Eu3Ga8 (Immm): theory against experiment

Volume
- expt.: 22.66 Å³/atom (diffraction)
- expt.: 22.65 Å³/atom (diffraction)
- calculated, r²SCAN: 21.92 Å³/atom
- calculated, PBE: 22.34 Å³/atom